First-principles data

Within PBE, cubic Cu3PdNbS4 (copper palladium niobium sulfide) (P-43m) is found to have a mass density of 5.15 g/cm^3, an energy above the convex hull of competing phases of 99 meV per atom and a cohesive energy E_c of 4.19 eV per atom.
Within r2SCAN, orthorhombic Cu2MnO3 (copper manganese oxide) (Cmc21) is found to have an atomic volume of 11.5 Å³ per atom.
orthorhombic BeBr2 (beryllium bromide) (Pmc21) was studied in HSE06+D3, where its atomic volume equals 23.5 Å³ per atom. As measured, BeBr2 (Ibam) has a volume of 26.77 Å³/atom (diffraction).
InVCl3 (P63/mmc) was studied in r2SCAN+rVV10, where its mass density equals 3.76 g/cm^3, its energy above the convex hull of competing phases equals 7 meV per atom and its cohesive energy E_c equals 3.76 eV per atom.
monoclinic NiFeO(PO4) (C2/c) was studied in PBE+U, where its atomic volume equals 11.3 Å³ per atom. Experiment gives NiFeO(PO4) (Pnma) a volume of 10.75 Å³/atom (diffraction).
orthorhombic MnCrO4 (manganese chromium oxide) (Cmcm) was studied in PBE, where its site magnetic moment (max.) equals 3.48 Bohr magnetons, its net magnetization equals 0.00 T, its absolute value of the spin polarization at E_F equals 0.0 % and its ferromagnetic stabilization energy relative to the lowest competing magnetic order equals -54 meV per magnetic atom. In the lab, Mn0.5Cr0.5O2 (alloy, orthorhombically distorted rutile, CaCl2 type, Pnnm) shows a saturation moment per atom of 0.107 μB.
monoclinic Bi2HgO2Se2 (C2/m) was studied in HSE06+D3, where its ΔE_f equals -0.76 eV per atom.
Within HSE06 with spin-orbit coupling, SnBr2 (Pnma) is found to have a direct–fundamental bandgap difference ΔE_g in HSE06 with SOC of 0.02 eV.
hexagonal SrICl (P-62m) was studied in r2SCAN+rVV10, where its ΔE_f equals -2.44 eV per atom.
Within r2SCAN, hexagonal intermetallic KNaSn2Bi2 (P63mc) (spin polarization neglected) is found to have an atomic volume of 36.0 Å³ per atom.
orthorhombic OsBe3B2 (osmium beryllium boride) (Imm2) was studied in r2SCAN, where its atomic volume equals 7.8 Å³ per atom.
trigonal CrTe (chromium telluride) (P-3m1) was studied in r2SCAN+rVV10, where its site magnetic moment (max.) equals 3.73 Bohr magnetons, its net magnetization equals 0.80 T, its absolute value of the spin polarization at E_F equals 100 % and its ferromagnetic stabilization energy relative to the lowest competing magnetic order equals 25 meV per magnetic atom. Measurements on CrTe (NiAs type, P63/mmc) find an ordered moment of 2.45 μB (for Cr). Measurements on CrTe (P63/mmc) find a saturation magnetisation of 0.302 T (298 K).
Within r2SCAN, trigonal TlGa(SeO4)2 (P321) is found to have an atomic volume of 15.5 Å³ per atom.
hexagonal LiFeAs (lithium iron arsenide) (P-62m) (double counting: fixed, kelvin: 600) was studied in PBEsol+DMFT at 600 K with a fixed double counting, where its minimum of the magnetic-ion character at the VBM and at the CBM (DMFT, 0 if gapless or if the gap is set by a wide band) equals 0.0 %.
trigonal BaFe2O3S (P-31m) was studied in PBE, where its atomic volume equals 17.6 Å³ per atom.
triclinic AgBeBO3 (P1) was studied in r2SCAN+rVV10, where its magnetic moment per atom equals 0.00 μ_B/atom.
Within r2SCAN+rVV10, tetragonal Cs2FeAuBr6 (cesium iron gold bromide) (I4/mmm) is found to have an atomic volume of 31.0 Å³ per atom.
rhombohedral Cs2Ag3ZrF12 (cesium silver zirconium fluoride) (R-3m) was studied in r2SCAN, where its mass density equals 4.34 g/cm^3, its energy above the convex hull of competing phases equals 36 meV per atom and its cohesive energy E_c equals 3.93 eV per atom.
Within r2SCANh, orthorhombic TlCdCl3 (thallium cadmium chloride) (Pnma) is found to have an atomic volume of 26.7 Å³ per atom. In experiments on it, the volume is 26.44 Å³/atom (diffraction).
Within r2SCAN, orthorhombic Tl2MgF6 (thallium magnesium fluoride) (Imma) is found to have a ΔE_f of -2.59 eV per atom.
Na2InNbO2 (P-6m2) was studied in r2SCAN, where its atomic volume equals 15.0 Å³ per atom.
Within r2SCAN, HfMoO5 (P21/c) is found to have a ΔE_f of -2.77 eV per atom.
Within r2SCAN, tetragonal intermetallic ZrTiBi (I4/mmm) is found to have a magnetic moment per atom of 0.04 μ_B/atom.
orthorhombic VO (vanadium oxide) (Pmmn) was studied in PBE, where its magnetic moment per atom equals 0.00 μ_B/atom.
tetragonal UAsSe (P4/nmm) was studied in r2SCAN, where its shear modulus G equals 51 GPa and its Young's modulus E equals 128 GPa.
CsCuHfTe2S (Cmcm) was studied in r2SCAN+rVV10, where its ΔE_f equals -1.09 eV per atom.
cubic KInF3 (potassium indium fluoride) (Fm-3m) was studied in r2SCAN, where its magnetic moment per atom equals 0.00 μ_B/atom.
rhombohedral WF3 (tungsten fluoride) (R-3c) was studied in HSE06, where its ΔE_f equals -2.13 eV per atom.
rhombohedral Rb2K2BeP2 (rubidium potassium beryllium phosphide) (R-3m) was studied in HSEsol, where its ΔE_f equals -0.40 eV per atom.
orthorhombic MoF4 (molybdenum fluoride) (Fmmm) was studied in r2SCAN+U, where its mass density equals 4.40 g/cm^3 and its energy above the convex hull of competing phases equals 50 meV per atom.
trigonal AlSi3C4H (P-3m1) was studied in r2SCAN, where its ΔE_f equals -0.19 eV per atom.
monoclinic MnPd2O6 (manganese palladium oxide) (Pm) was studied in r2SCAN+U, where its atomic volume equals 10.9 Å³ per atom.